formula	symmetry	case	theory	result	measured
YScO3	P3m1	-	DFT-PBE	theoretical density 4.794 g/cm3; average distance from each atom to its closest neighbor 2.172 Å; cell length a 3.543 Å; length of lattice vector c 5.795 Å; mean bond length between the Y site and its 7 nearest neighbours 2.348 Å	YScO3 (perovskite, Pnma): density 4.931 g/cm³ (from unit-cell volume)
Y2GaP3	P-6m2	-	DFT (LDA)	theoretical density 4.673 g/cm3; average distance from each atom to its closest neighbor 2.697 Å; cell length a 3.798 Å; length of lattice vector c 9.684 Å; mean bond length between the Y site and its 8 nearest neighbours 2.901 Å	-
W2Se3Te	C2/m	-	rVV10	theoretical density 8.888 g/cm3; average distance from each atom to its closest neighbor 2.605 Å; cell length a 27.72 Å; lattice parameter b 3.412 Å; length of lattice vector c 5.899 Å; angle β between the conventional lattice vectors a and c 101.3 deg	-
orthorhombic Hf2TaNbC4	Imma	Imma ordering, 46% unlike pairs	DFT-PBEsol	theoretical density 12.22 g/cm3; average distance from each atom to its closest neighbor 2.245 Å; cell length a 6.391 Å; lattice parameter b 6.391 Å; length of lattice vector c 9.038 Å	-
trigonal CdGe2SnTe5	P3m1	-	rev-vdW-DF2	theoretical density 6.519 g/cm3; average distance from each atom to its closest neighbor 2.947 Å; cell length a 4.276 Å; length of lattice vector c 16.32 Å; mean bond length between the Cd site and its 3 nearest neighbours 2.890 Å	-
orthorhombic SiO2	Ima2	(001) biaxial strain, ε = +1.5%	DFT-PBEsol	theoretical density 1.775 g/cm3; average distance from each atom to its closest neighbor 1.630 Å; shortest Si nearest-neighbour distance 1.626 Å; maximum distance from Si to its first-shell neighbors 1.640 Å; ε⊥ (normal to the (001) plane) 0.450 %	unstrained SiO2 (amorphous, quartz glass): density 2210 kg/m³ (293 K)
BiRuAl2O6	R3	-	DFT-PBE	theoretical density 7.050 g/cm3; average distance from each atom to its closest neighbor 1.953 Å; cell length a 5.251 Å; length of lattice vector c 13.61 Å; average distance from the Al site to the atoms in its nearest-neighbour shell 1.928 Å	-
rhombohedral MnZn4Se5	R3m	-	DFT-PBEsol	theoretical density 5.170 g/cm3; average distance from each atom to its closest neighbor 2.448 Å; cell length a 4.010 Å; length of lattice vector c 49.22 Å; mean bond length between the Mn site and its 4 nearest neighbours 2.492 Å	Zn0.8Mn0.2Se (alloy, wurtzite, P63mc): density 5.0685 g/cm³ (X-ray density, X-ray diffraction)
Ba2ZrHfO6	Fm-3m	-	DFT-r2SCAN	theoretical density 7.254 g/cm3; average distance from each atom to its closest neighbor 2.258 Å; cell length a 8.370 Å; mean bond length between the Hf site and its 6 nearest neighbours 2.080 Å	-
monoclinic TaPt2S6	C2/m	-	r2SCAN+D3(BJ)	theoretical density 7.262 g/cm3; average distance from each atom to its closest neighbor 2.400 Å; cell length a 18.02 Å; lattice parameter b 3.521 Å; length of lattice vector c 5.504 Å; angle β between the conventional lattice vectors a and c 90.35 deg	-
hexagonal Mo2S3Se	P-6m2	P-6m2 ordering, 15% unlike pairs	PBE+D3(BJ)	theoretical density 5.699 g/cm3; average distance from each atom to its closest neighbor 2.432 Å; cell length a 3.178 Å; length of lattice vector c 24.46 Å	-
tetragonal MnFeSn4	I422	-	DFT-PBEsol	theoretical density 8.803 g/cm3; average distance from each atom to its closest neighbor 2.719 Å; cell length a 6.467 Å; length of lattice vector c 5.282 Å; mean bond length between the Sn site and its 15 nearest neighbours 3.160 Å	-
orthorhombic InB3N3As	Pmm2	-	r2SCAN+D3(BJ)	theoretical density 4.261 g/cm3; average distance from each atom to its closest neighbor 1.587 Å; cell length a 2.886 Å; lattice parameter b 6.653 Å; length of lattice vector c 5.362 Å; mean bond length between the In site and its 3 nearest neighbours 1.981 Å	-
trigonal MgZnSSe	P3m1	-	DFT-PBEsol	theoretical density 3.719 g/cm3; average distance from each atom to its closest neighbor 2.417 Å; cell length a 3.968 Å; length of lattice vector c 6.572 Å; mean bond length between the Mg site and its 4 nearest neighbours 2.488 Å	-
tetragonal BaNi2GePb	I4mm	-	DFT-PBE	theoretical density 7.709 g/cm3; average distance from each atom to its closest neighbor 2.635 Å; cell length a 4.445 Å; length of lattice vector c 11.65 Å; mean bond length between the Pb site and its 4 nearest neighbours 2.625 Å	-
gamma-CuBr	-	-	DFT-PBEsol	theoretical density 5.455 g/cm3; average distance from each atom to its closest neighbor 2.421 Å; cell length a 5.590 Å; mean bond length between the Br site and its 4 nearest neighbours 2.421 Å	density 5.1 g/cm³, a = 5.68 Å (cubic)
cubic GaB3P4	P-43m	-	DFT-PBE	theoretical density 3.398 g/cm3; average distance from each atom to its closest neighbor 2.057 Å; cell length a 4.798 Å; mean bond length between the B site and its 4 nearest neighbours 2.032 Å	-
cubic AlGa3P4	P-43m	(001) biaxial strain, ε = -1.2%	DFT-PBEsol	theoretical density 3.752 g/cm3; average distance from each atom to its closest neighbor 2.347 Å; shortest P nearest-neighbour distance 2.346 Å; maximum distance from P to its first-shell neighbors 2.351 Å; ε⊥ (normal to the (001) plane) 1.099 %	-
cubic K2InCoF6	Fm-3m	-	DFT-PBE	theoretical density 3.768 g/cm3; cell length a 8.641 Å	-
TaCrN2	P3m1	-	DFT-PBE	theoretical density 9.166 g/cm3; average distance from each atom to its closest neighbor 1.931 Å; cell length a 3.149 Å; length of lattice vector c 5.504 Å; mean bond length between the Cr site and its 4 nearest neighbours 1.891 Å	-
orthorhombic Co2CuNi	Cmmm	-	DFT-PBEsol	theoretical density 9.386 g/cm3; average distance from each atom to its closest neighbor 2.427 Å; cell length a 4.857 Å; lattice parameter b 7.207 Å; length of lattice vector c 2.427 Å; mean bond length between the Cu site and its 12 nearest neighbours 2.468 Å	-
calcite-type AlBO3	-	-	DFT-PBE	theoretical density 3.496 g/cm3; average distance from each atom to its closest neighbor 1.499 Å; cell length a 4.506 Å; length of lattice vector c 13.90 Å; mean bond length between the Al site and its 6 nearest neighbours 1.945 Å	a = 4.464, c = 13.745 Å (diffraction)
wurtzite SnC	P6_3mc	-	DFT-PBEsol	theoretical density 6.850 g/cm3; average distance from each atom to its closest neighbor 2.173 Å; cell length a 3.549 Å; length of lattice vector c 5.811 Å; mean bond length between the Sn site and its 4 nearest neighbours 2.175 Å	-
tetragonal Sr2SnPbO6	P4/mmm	-	DFT-PBE	theoretical density 6.705 g/cm3; average distance from each atom to its closest neighbor 2.241 Å; cell length a 4.195 Å; length of lattice vector c 8.404 Å; mean bond length between the Pb site and its 6 nearest neighbours 2.122 Å	-